Simulation summary

* GaSiGe2 (P1), P1 ordering, 50% unlike pairs: PBE (remark: doubtful: it includes the strain energy of another functional's geometry) formation energy 0.23 eV per atom
* NbMoTe4, sheet: PBEsol density of states within about 0.2 eV of the Fermi energy 0.744 states/eV per atom, in-plane ⟨Y2D⟩ 41.82 N/m
* WMo3N4 (P-6m2), (0001) biaxial strain, ε = -1.5%: PBE lattice strain perpendicular to the (0001) planes 0.830 %
* Rh2CoPtAl4 (P4/mmm): WC magnetic moment 0.07 μB per atom
* CoFe (P-3m1): MACE-MPA-0 (machine-learned potential) atomic volume 11.8 Å^3/atom; vs observed: CoFe (Pm-3m): volume 11.66 Å³/atom (diffraction)
* Pb5SSe4 (Immm), uniaxial [001] strain of +3.6%, laterally clamped: r2SCAN hole effective mass (harmonic mean over directions) 0.157 m_e, strain-induced change in total energy 9.774 meV/atom, σ_uniaxial (tensile > 0) 2.949 GPa
* FeAg (R-3m): r2SCAN density of states within about 0.2 eV of the Fermi energy 0.789 states/eV per atom, average Fermi velocity 4.189 10⁵ m/s, spin polarization near EF -66.97 %, maximum site-projected spin moment 3.108 μB
* YScAlN3 (P3m1): PET-OMat-S (machine-learned potential) bulk modulus 186 GPa